{"formula": "La3CuO6", "sg": "P2/m, No. 10", "case": "(110)-oriented surface, 6.3 Å thick film", "xc": "DFT (LDA)", "calculated direct band gap [eV]": 0.921}
{"formula": "SrCu2SiS4", "sg": "I-42m", "case": "(100) surface, 9.2 Å film", "xc": "SG4", "calculated direct band gap [eV]": 1.499, "measured": "bulk SrCu2SiS4 (P31): smallest direct gap 3.4 eV (powder, diffuse reflectance)"}
{"formula": "ScInSe2", "sg": "R-3m, No. 166", "xc": "hybrid DFT (HSE06)", "calculated direct band gap [eV]": 1.614}
{"formula": "pyroxene CaZnGe2O6", "case": "(001)-oriented surface, 7.9 Å thick film", "xc": "hybrid DFT (HSE06)", "calculated direct band gap [eV]": 4.502}
{"formula": "Hg2SiS4", "sg": "I-42m, No. 121", "xc": "r2SCAN-L", "calculated direct band gap [eV]": 1.586}
{"formula": "CdGa4Bi4S", "sg": "R3m", "case": "(010) surface, 6.6 Å film", "xc": "DFT (r2SCAN)", "calculated direct band gap [eV]": 0.704}
{"formula": "NaBaHgBi", "sg": "F-43m", "case": "(110) surface, 11.3 Å film", "xc": "hybrid DFT (HSE06)", "calculated direct band gap [eV]": 1.196}
{"formula": "MgSO4", "sg": "I-4, No. 82", "case": "(100)-oriented surface, 10.4 Å thick film", "xc": "hybrid DFT (HSE06)", "calculated direct band gap [eV]": 6.662}
{"formula": "MgCd2STe2", "sg": "P3m1, No. 156", "case": "(11-20)-oriented surface, 11.0 Å thick film", "xc": "DFT (r2SCAN)", "calculated direct band gap [eV]": 1.948}
{"formula": "Pb2SnSe3", "sg": "Cmmm, No. 65", "case": "(010)-oriented surface, 9.1 Å thick film", "xc": "hybrid DFT (HSE06)", "calculated direct band gap [eV]": 0.747, "measured": "Pb2SnSe3 (alloy, Fm-3m): band gap 0.1 eV (film, doped, 2 K, infrared Landau-level magneto-spectroscopy)"}
{"formula": "K2LiGaAs2", "sg": "Cmce, No. 64", "case": "(110)-oriented surface, 9.6 Å thick film", "xc": "HISS", "calculated direct band gap [eV]": 1.829}
{"formula": "RbCuO2", "sg": "C2/c", "xc": "DFT-PBEsol", "calculated direct band gap [eV]": 1.374}